[r²SCAN+D3(BJ)] S₂Zr (R3̄m, no. 166), under 0.5 GPa (remark: without LO-TO splitting): highest zone-center phonon = 328 cm⁻¹; vs measured: S2Zr (1T trigonal, P-3m1) at ambient pressure: highest zone-centre phonon 334 cm⁻¹ (300 K, micro-Raman spectroscopy)
[HISS] HfO₄Sn (Pmmm, no. 47), at the lattice parameters of SnGeO₄ (remark: without LO-TO splitting): highest zone-center phonon = 1017 cm⁻¹
[HSE06] Ni₂RuY₃ (P4/mmm, no. 123) (remark: without LO-TO splitting): highest zone-center phonon = 209 cm⁻¹
[HSE06] HfILaN₂ (P2₁/m, no. 11), under 2 GPa (remark: without LO-TO splitting): highest zone-center phonon = 691 cm⁻¹
[r2SCAN] Br₂ILi (P6₃/mmc, no. 194), +2% uniaxial strain parallel to [11̄00] (remark: without LO-TO splitting): highest zone-center phonon = 254 cm⁻¹
[HSE06] K3MgCoBiO6 (C2) (remark: without LO-TO splitting): highest zone-center phonon = 561 cm⁻¹
[HSE06] SrNbNO2 (I4cm), -1% uniaxial strain along [110] (remark: without LO-TO splitting): highest zone-center phonon = 958 cm⁻¹
[PET-MAD-S 1.6 (machine-learned potential)] AgAu₂Mg₂Ti₂Zn (P4̄m2, no. 115) (remark: without LO-TO splitting): highest zone-center phonon = 273 cm⁻¹